DFT results

According to HSE06@PBE, the (100) face of orthorhombic barium dihydride (BaH$_{2}$) (Pnma) (13.3 Å film) has a computed min. direct gap of 4.047 eV.

At the HSE06 hybrid DFT level, a freestanding sheet of rhombohedral GeSb$_{2}$Se$_{4}$ (R3m) (1 layer) shows a computed min. direct gap of 0.622 eV.

According to SCAN, the (0001) face of β-trigermanium tetranitride (6.2 Å film) has a computed min. direct gap of 1.478 eV.

At the HSE06@PBE level, a (110) thin film of boron monophosphide (BP) (about 10 Å thick) shows a computed min. direct gap of 2.371 eV.

According to WC, the (11-20) surface of Ca2F3Cl (R3m) (5.9 Å film) has a computed min. direct gap of 5.387 eV.

At the HSE06@PBE level, the (100) face of orthorhombic InGaAlSb$_{3}$ (Imm2) (8.9 Å film) shows a computed min. direct gap of 1.164 eV.

At the RPBE level, tetragonal zirconium(IV) silicate (ZrSiO$_{4}$) (I$\bar{4}$m2) shows a computed min. direct gap of 3.578 eV.

At the DFT (PBE) level, the (110) face of zincblende aluminium antimonide (13.2 Å film) shows a computed min. direct gap of 1.276 eV. In the lab, bulk AlSb (zincblende, F-43m) shows a smallest direct gap of 2.2 eV (300 K).

According to HSE06 hybrid DFT, rucklidgeite (PbBi2Te4) (R-3m) has a computed min. direct gap of 0.812 eV.

At the AM05 level, hexagonal boron nitride (BN) (P$\bar{6}$m2) shows a computed min. direct gap of 4.354 eV. When BN (hexagonal (h-BN), P63/mmc) is measured, the smallest direct gap is 6.45 eV (film, doped, 300 K, photocurrent excitation spectroscopy).

At the WC level, the (010) face of orthorhombic InGa$_{2}$PSb$_{2}$ (Imm2) (8.6 Å film) (remark: doubtful: the gap is so narrow that the bands may be crossed or inverted) shows a computed min. direct gap of 0.113 eV.

According to r2SCAN meta-GGA, the (010) face of monoclinic Ag$_{4}$GeCS$_{6}$ (Cm) (17.7 Å film) has a computed min. direct gap of 1.033 eV.

At the HSE06 hybrid DFT level, a freestanding sheet of monoclinic HfZrS$_{4}$ (P2/m) (1 layer) shows a computed min. direct gap of 1.941 eV.

According to PBE0@PBE, an isolated sheet of Sb4SSeTe4 (Cm, no. 8) (2-layer stack) has a computed min. direct gap of 1.177 eV.

At the HSE06@PBE level, the (11-20) surface of ZnSiN2 (P3m1) (4.6 Å film) shows a computed min. direct gap of 2.526 eV.

According to DFT-LDA, the (11$\bar{2}$0) face of rhombohedral Cd$_{2}$Zn$_{3}$S$_{4}$Se (R3m) (8.0 Å film) has a computed min. direct gap of 2.063 eV.

At the PBE0@PBE level, trigonal Ga$_{2}$TeSe (P$\bar{3}$m1) shows a computed min. direct gap of 1.698 eV. In experiments on GaTe0.5Se0.5 (alloy, monoclinic, C2/m), the band gap is 1.8 eV (nanostructure, photoluminescence).

According to HSE06@PBE, the (010) face of orthorhombic MgZn$_{2}$O$_{3}$ (Imm2) (9.7 Å film) has a computed min. direct gap of 3.546 eV. In experiments on MgZn2O3 (alloy, P63mc), the band gap is 3.99 eV (film, optical transmission).

According to DFT-LDA, a freestanding sheet of rhombohedral CdInAlS$_{4}$ (R3m) (1 layer) has a computed min. direct gap of 0.804 eV.

At the PBEsol+D3(BJ) level, a freestanding sheet of 4H-cadmium diiodide (P6$_{3}$mc) (2 layers) shows a computed min. direct gap of 2.474 eV. Experimentally, CdI2 (P63mc) has a smallest direct gap of 3.8 eV (at an unstated temperature, by optical reflectivity, on a single crystal).

According to WC, the (110) face of zincblende gallium monophosphide (F$\bar{4}$3m) (5.8 Å film) has a computed min. direct gap of 0.819 eV. Experimentally, bulk GaP (zincblende, F-43m) has a smallest direct gap of 2.8 eV (0 K).

According to HSE06 hybrid DFT, a freestanding sheet of rhombohedral GST-124 (GeSb$_{2}$Te$_{4}$) (R3m) (1 layer) has a computed min. direct gap of 0.747 eV.

At the HSE06@PBE level, the (010) face of orthorhombic Al$_{2}$GaP$_{2}$As (Imm2) (17.6 Å film) shows a computed min. direct gap of 2.260 eV.

According to HSE06@PBE, monoclinic indium(II) sulfide (InS) (C2/m) has a computed min. direct gap of 2.066 eV. Experimentally, InS (β, orthorhombic) has a smallest direct gap of 2.58 eV.

At the PBE+D4 level, a freestanding sheet of monoclinic BiSb$_{3}$Te$_{6}$ (Cm) (1 layer) shows a computed min. direct gap of 0.959 eV. When bulk BiSb3Te6 (alloy, R-3m) is measured, the band gap is 0.17 eV (FTIR absorption edge).

At the WC level, NaCl-type cadmium monosulfide (remark: doubtful: the gap is so narrow that the bands may be crossed or inverted) shows a computed min. direct gap of 1.840 eV. In experiments on CdS (wurtzite, P63mc), the band gap is 2.42 eV (at Γ).

According to optB88-vdW, a freestanding sheet of monoclinic W$_{3}$S$_{4}$Se$_{2}$ (Cm) (1 layer) has a computed min. direct gap of 1.766 eV.

At the HSE06@PBE level, the (110) face of rutile magnesium difluoride (9.8 Å film) shows a computed min. direct gap of 8.144 eV. As measured, bulk MgF2 (P42/mnm) has a band gap of 12.4 eV (reflectance).

At the HSE06@PBE level, the (110) surface of HfSnS4 (Imma) (10.2 Å film) shows a computed min. direct gap of 1.982 eV.

At the HSE06@PBE level, a freestanding sheet of monoclinic InGa$_{3}$Se$_{4}$ (P2$_{1}$/m) (2 layers) shows a computed min. direct gap of 2.087 eV.

According to RPBE, Sr2ZrTiO6 (I4/m) has a computed min. direct gap of 2.690 eV.

At the DFT-LDA level, the (11$\bar{2}$0) face of trigonal GaAlNP (P3m1) (8.7 Å film) shows a computed min. direct gap of 0.665 eV.